Calculated properties

Crystal; Symmetry; System; Theory; Remark; Volume per atom [A^3/atom]; observed
YScInN3; C2/m; at 8 GPa; GGA-PBEsol; -; 12.2; -
W2SiN; No. 123; -; PET-OMat-S (machine-learned potential); -; 13.2; -
Cu7InO4; No. 10; -1.5% uniaxial deformation along [001]; SevenNet-0+D3(BJ) (machine-learned potential); doubtful: it relaxed to a cell whose proportions differ from the given one's by over 8%; 13.1; -
GeTi3O8; No. 65; -; GGA-PBE; -; 10.5; -
rutile VO2; No. 136; -1% uniaxial deformation along [100]; PET-OMat-S (machine-learned potential); -; 10.3; unstrained VO2 (P42/mnm): volume = 9.77 Å³/atom (diffraction)
MnP-type PdGe; -; -; GGA-PBE; -; 16.6; volume = 15.75 Å³/atom (diffraction)
Pt6NbSi6; No. 191; at 10 GPa; GGA-PBE; -; 14.9; -
SbBN2; No. 156; at 4 GPa; GGA-PBE; -; 10.6; -
Ga2NP; P3m1; -; PBE+D3(BJ); -; 14.6; -
MoW3S2Se6; No. 156; +2.4% uniaxial deformation along [11-20]; GFN1-xTB (tight binding); -; 18.8; -
Zn3HgSe2Te2; No. 25; +1% uniaxial deformation along [100]; Stillinger-Weber (force field); -; 26.9; -
Sn4Ge3Si5; Cm; -; LDA; -; 26.6; -
cubic TiLaO3; No. 221; biaxial ε∥ = -2.4%, (001) plane; GGA-PBEsol; -; 11.6; unstrained TiLaO3 (Pm-3m): volume = 12.05 Å³/atom (diffraction)
Zr2Mg3O7; No. 36; -; SevenNet-0 (machine-learned potential); -; 11.7; -
SrAl2HfO6; R32; at 4.5 GPa; GGA-PBE; -; 10.3; -
NbTiN2; No. 123; -; GGA-PBEsol; -; 9.9; -
Al; -; -; r2SCAN+rVV10; -; 15.8; volume = 16.41 Å³/atom (diffraction)
NbTaNa2O6; No. 99; -; r²SCAN; -; 12.4; -
bcc Ru; -; -; PET-OMAD-S (machine-learned potential); -; 13.7; Ru (P63/mmc): volume = 13.57 Å³/atom (diffraction)
HfSeS; No. 164; -; PBE+D3(BJ); -; 23.0; -
Si2CO6; No. 5; -; GGA-PBEsol; -; 10.4; -
beta-HGaO2; No. 31; biaxial ε∥ = +2%, (001) plane; r²SCAN; -; 8.1; unstrained HGaO2 (Pnma): volume = 8.21 Å³/atom (303 K, diffraction)
Cu3Au-type Pt3Mn; -; -; GGA-PBEsol; -; 14.5; volume = 14.83 Å³/atom (diffraction)
Zn5MgO6; No. 146; at 2 GPa; rigid-ion Morse (force field); -; 11.5; -